With HSE06@PBE, we obtain for an atomically thin sheet of SSe3W2 (+3% uniaxial strain in its plane, at right angles to a shortest lattice vector, other dimensions held) a theoretical band gap E_g of 1.89 eV.
With DFT (PBE), we obtain for L12 Ni3Pd (space group Pm-3m) a theoretical band gap E_g of 0.00 eV.
Calculations on NiAu2O4 (space group I41/a) with DFT (PBE) yield a theoretical band gap E_g of 0.00 eV.
In experiments on unstrained Ba2YTaO6 (Fm-3m), the band gap is 4.6 eV (powder, diffuse reflectance). Calculations on Ba2YTaO6 (space group P4/mmm) (-2% uniaxial strain along [110]) with HSE06@PBE yield a theoretical band gap E_g of 4.28 eV.
In experiments on GaAlO3 (alloy, R-3c), the band gap is 6.45 eV (film, XPS energy-loss onset). Calculations on β-GaAlO3 (space group C2/m) (+1.5% uniaxial strain along [010]) with PBE0@PBE yield a theoretical band gap E_g of 5.52 eV.
Measurements on Si0.5Ge0.5 (alloy, amorphous) find an optical gap of 1.43 eV (film, hydrogenated a-Si,Ge:H, about 50 at.% Ge, magnetron sputtered, Tauc plot). Calculations on SiGe (space group Pmma) with DFT (PBE) yield a theoretical band gap E_g of 0.26 eV.
When unstrained Cl2Sr (Fm-3m) is measured, the band gap is 7.5 eV (Cl K and L2). With PBE+D3(BJ), we obtain for cubic Cl2Sr (+2.25% shear strain between [110] and [001]) a theoretical band gap E_g of 5.23 eV.
Calculations on GeSi2O6 (space group C222) (+2% uniaxial strain along [001]) with PBE0@PBE yield a theoretical band gap E_g of 6.90 eV.
Calculations on GeN4Si2 (space group P2_1/m) (-1% biaxial strain in the (001) plane) with HSE06@PBE yield a theoretical band gap E_g of 5.08 eV.
Measurements on MgSiN2 (wurtzite-type superstructure, orthorhombic, Pna21) find a band gap of 5.6 eV (powder, X-ray absorption and emission spectroscopy). Calculations on MgSiN2 (space group P3m1) with GW (G₀W₀@PBE) yield a theoretical band gap E_g of 3.17 eV.
Calculations on an atomically thin sheet of Sb2Te3 (+3% biaxial strain in its plane) with PBEsol+D3(BJ) yield a theoretical band gap E_g of 0.37 eV.
With DFT (PBEsol), we obtain for intermetallic Li2Pt7Pd7 (space group Cm) (+1.6% biaxial strain in the (010) plane) a theoretical band gap E_g of 0.00 eV.
Experimentally, unstrained CSi (4H, P63mc) has a band gap of 3.2 eV (298 K). Calculations on 4H-CSi (-2% uniaxial strain along [11-20]) with HSE03 yield a theoretical band gap E_g of 2.73 eV.
Measurements on unstrained ZrS3 (monoclinic, P21/m) find an optical gap of 2.17 eV (single crystal, optical transmission). With HSE06@PBE, we obtain for the zirconium sulfide ZrS3 (space group P2_1/m) (+2% biaxial strain in the (001) plane) a theoretical band gap E_g of 2.27 eV.
Calculations on NaAg3Li4S4 (space group P-43m) (+2% biaxial strain in the (001) plane, other dimensions held) with DFT (PBE) yield a theoretical band gap E_g of 0.95 eV.
Calculations on the lutetium sulfide LuS (space group F-43m) with revPBE yield a theoretical band gap E_g of 0.00 eV.